First-principles data

ordered Ge0.625Si0.375 [Cm, no. 8], +2% biaxial strain in the (010) plane / DFT-PBEsol / cell volume per atom: 22.3 A^3/atom
Mg2SeS [P4/nmm], 2 + 2 superlattice / r²SCAN+D4 / cell volume per atom: 18.8 A^3/atom
MnGa2O4 [I-4] / DFT-HSE06 / cell volume per atom: 13.7 A^3/atom
AuSnAs [P3m1, no. 156] / rMS-RPBEl / cell volume per atom: 21.8 A^3/atom
AgHg2AlS4 [I-42m] / DFT-HSE06 / cell volume per atom: 23.6 A^3/atom
Al3B2P5 [Imm2] / DFT-r2SCAN / cell volume per atom: 16.7 A^3/atom
t-Se / r²SCAN+D3(BJ) / cell volume per atom: 27.0 A^3/atom; vs measured: volume 26.10 Å³/atom (diffraction)
Bi3AsTe6 [R3m, no. 160] / GFN1-xTB (tight binding) / cell volume per atom: 28.8 A^3/atom
HgZn2Se3 [Cc, no. 9] / DFT-r2SCAN / cell volume per atom: 24.7 A^3/atom
B2 MoAl / MS2 / cell volume per atom: 15.0 A^3/atom
Pt5GaP [P4/mmm, no. 123], -3% uniaxial strain along [110] / DFT-r2SCAN / cell volume per atom: 14.9 A^3/atom
Hg5Se4Te [R3m] / DFT (LDA) / cell volume per atom: 29.3 A^3/atom